Compound  Space group  Case  Method  Remark  Result  experimental value
monoclinic AlIn2Cu3O6  C2/m  -  r2SCAN  doubtful: it includes the strain energy of another functional's geometry  formation energy -1.63 eV per atom  -
rhombohedral LiHTa2O6  R3  -  HSE03  -  calculated smallest direct gap 4.934 eV  -
rhombohedral Ga2In2P3As  R3m  ε = +3% along [0001], all other strain components zero  GFN1-xTB (tight binding)  -  energy relative to the unstrained cell 8.369 meV/atom; uniaxial stress, positive in tension 3.597 GPa  -
CuAu-ordered Ga2PAs  -  -  PBEsol  -  lowest optical phonon at the zone centre (negative if imaginary) 87.16 cm⁻¹  -
cubic Co2Mo  Fd-3m  -  WC  -  density of states within about 0.2 eV of the Fermi level 1.708 states/eV per atom; spin polarisation near the Fermi level -15.25 %; largest spin moment on one atom 0.468 μB  -
tetragonal ZrHf3O8  P-4m2  (100) plane strained biaxially by +2%, remaining dimensions unchanged  r2SCAN  -  mean distance to the nearest neighbour 2.057 Å; shortest distance from O to its first shell of neighbours 2.048 Å; longest distance from O to its first shell of neighbours 2.080 Å  -
NiAs-type MgTe  -  -  revPBE  -  lowest optical phonon at the zone centre (negative if imaginary) 87.29 cm⁻¹; mean electronic relative permittivity 8.831; long-wavelength refractive index (mean over directions) 2.972  -
cubic NbAu3Se4  P-43m  -  PBE  -  hole mass (harmonic mean over directions) 0.440 m_e; shear modulus (Hill average) 16.57 GPa; Young's modulus (Hill average) 42.22 GPa; elastic constant C11 61.82 GPa; elastic constant C12 15.77 GPa  -
tetragonal Zn2MgO3  I-4m2  -1.2% isotropic strain within the (001) plane  revPBE  -  calculated smallest direct gap 1.403 eV  Zn2MgO3 (alloy, P63mc): band gap 3.99 eV (film, optical transmission)
monoclinic MnCl2  C2/m  -  LDA  -  largest spin moment on one atom 4.306 μB  -
tetragonal Zn5S2Se2Te  I-4m2  +1% uniaxial strain parallel to [001]  LDA  -  volume 21.6 Å³ per atom  -
trigonal SnTlKF6  P3m1  -  PBEsol  -  calculated smallest direct gap 4.493 eV  -
tetragonal ZnHgSiSe2S2  P-4  +1.5% isotropic strain within the (110) plane  PBE+D3(BJ)  -  hole mass (harmonic mean over directions) 0.596 m_e  -
monoclinic MgSiO3  C2/m  -  rigid-ion Morse (force field)  -  shear modulus (Hill average) 81.20 GPa; Young's modulus (Hill average) 205.2 GPa; Poisson's ratio (Hill average) 0.264; longitudinal speed of sound in a polycrystal 8.778 km/s; transverse speed of sound in a polycrystal 4.973 km/s; elastic Debye temperature 760.3 K  MgSiO3 (Pbca): Poisson's ratio 0.215 (295 K, Voigt-Reuss-Hill average of measured elastic constants); MgSiO3 (orthorhombic perovskite (Pbnm), Pnma): shear modulus 175 GPa (300 K, Brillouin light scattering); MgSiO3 (perovskite, Pnma): longitudinal speed of sound 10.86 km/s (298 K, ultrasonic), transverse speed of sound 6.57 km/s (298 K, Brillouin scattering); MgSiO3 (phase not stated): Young's modulus 90 GPa (ceramic), Debye temperature 710 K
Ca2BiNbO6  Amm2  -  r2SCAN  -  mean electron effective mass 0.81 electron masses  -
hexagonal Ba3SSe2  P-6m2  -  PBE+D3  -  elastic constant C33 81.75 GPa; elastic constant C44 26.16 GPa  -